Computed values

## W<sub>2</sub>Mo<sub>5</sub> in C2/m, no. 12, at 2.5 gigapascals
DFT-r2SCAN results
atomic volume: 15.6 Å3/atom

## BaGeO3 in P63/mmc
DFT-PBEsol results
atomic volume: 13.9 Å3/atom

## orthorhombic ZnGeN2 in Pna21, +1% biaxial strain in the (001) plane
MACE-MPA-0 (machine-learned potential) results
atomic volume: 12.0 Å3/atom
experiment: unstrained ZnGeN2 (Pna21): volume = 11.40 Å³/atom (diffraction)

## ordered Al<sub>2</sub>Mg<sub>0.5</sub>Zn<sub>0.5</sub>O<sub>4</sub> in F-43m, no. 216
SevenNet-l3i5 (machine-learned potential) results
atomic volume: 9.8 Å3/atom

## Ti<sub>2</sub>MnOs in Fm-3m, no. 225
SCAN results
atomic volume: 13.8 Å3/atom

## Ge<sub>3</sub>Si<sub>11</sub> in Imm2, no. 44
DFT-r2SCAN results
atomic volume: 20.7 Å3/atom

## Pt7PdGeSi7 in Pm, +3% biaxial strain in the (001) plane
DFT-PBEsol results
atomic volume: 15.5 Å3/atom

## InGaP2 in P3m1
DFT-PBEsol results
atomic volume: 22.6 Å3/atom

## VMoZn6 in P4/mmm
PET-MAD-S 1.6 (machine-learned potential) results
atomic volume: 13.7 Å3/atom

## ordered Ta<sub>0.25</sub>Nb<sub>0.75</sub> in Fm-3m, no. 225
WC results
atomic volume: 17.7 Å3/atom

## NaAg<sub>4</sub>Sb<sub>2</sub> in R-3m, no. 166, -1.5% uniaxial strain parallel to [1-100]
rev-vdW-DF2 results
atomic volume: 23.1 Å3/atom

## delta-titanium(III) nitride, +1% uniaxial strain parallel to [001]
PET-OMat-S (machine-learned potential) results
atomic volume: 9.7 Å3/atom
experiment: unstrained TiN (Fm-3m): volume = 9.51 Å³/atom (diffraction)